- SrSbAsO6 (P-31m): DFT (LDA) (remark: doubtful) hole mass (harmonic mean over directions) 3.972 m_e
- TaCr<sub>3</sub>S<sub>8</sub> (R-3m), ferromagnetic alignment: DFT-PBEsol density of states within about 0.4 eV of the Fermi level 0.526 states/eV per atom, spin polarisation near the Fermi level 64.17 %, largest spin moment on one atom 2.352 μB
- MnCoPt<sub>2</sub>Ni<sub>2</sub> (P2/m): DFT-r2SCAN lowest optical phonon at the zone centre (negative if imaginary) 53.27 cm⁻¹
- PbGaF<sub>5</sub> (C2/c): SOGGA formation energy -2.48 eV per atom
- Li<sub>6</sub>PO<sub>5</sub>F (F-43m): r2SCAN0 computed smallest direct gap 8.423 eV, median energy of the optical transitions 15.09 eV
- NbCu<sub>3</sub> (Pm-3m): DFT-HSE06 density of states within about 0.2 eV of the Fermi level 0.444 states/eV per atom, spin polarisation near the Fermi level -48.11 %
- C15Bi2O15W3 (P-1): r2SCAN+rVV10 lattice constant a 6.790 Å, lattice constant b 10.68 Å, lattice constant c 16.89 Å, density 3.957 g/cm³, mean distance to the nearest neighbour 1.316 Å, shortest distance from O to its first shell of neighbours 1.144 Å; vs observed: a = 6.927, b = 10.853, c = 17.25 Å (X-ray diffraction, on the paper's own axes)
- Zn3HgS2Se2 (R3m): SevenNet-0 (machine-learned potential) bulk modulus 56 GPa
- Ga<sub>3</sub>B<sub>3</sub>N<sub>4</sub>As<sub>2</sub> (Amm2): r2SCAN+D3(BJ) lattice constant b 3.070 Å, lattice constant c 16.88 Å, density 4.422 g/cm³, mean distance to the nearest neighbour 1.645 Å
- Nb<sub>3</sub>Mo<sub>2</sub>Cu (Cmmm): MACE-MPA-0 (machine-learned potential) volume 16.4 Å³ per atom
- C10H2CuF12O4 (P-1): PBEsol+DMFT largest lasting moment of a d shell in the paramagnet 0.830 μB, largest instantaneous moment of a d shell 0.932 μB
- TaNbVWTe<sub>8</sub> (Cm): r2SCAN+rVV10 lattice constant a 28.67 Å, lattice constant b 3.651 Å, lattice constant c 6.304 Å, density 7.890 g/cm³, mean distance to the nearest neighbour 2.741 Å, β of the conventional cell 102.6 °
- CuAlSiO<sub>4</sub> (I-4): SevenNet-0+D3(BJ) (machine-learned potential) lowest optical phonon at the zone centre (negative if imaginary) 27.52 cm⁻¹
- MoCr5AlGa (Pmm2): DFT-PBEsol density of states within about 0.2 eV of the Fermi level 0.680 states/eV per atom
- Cd<sub>4</sub>OTe<sub>3</sub> (P3m1): SevenNet-0 (machine-learned potential) (remark: without LO-TO splitting) highest zone-center phonon 413 cm⁻¹
- GdOCl (P4/nmm): B3LYP magnetic moment 2.33 μB per atom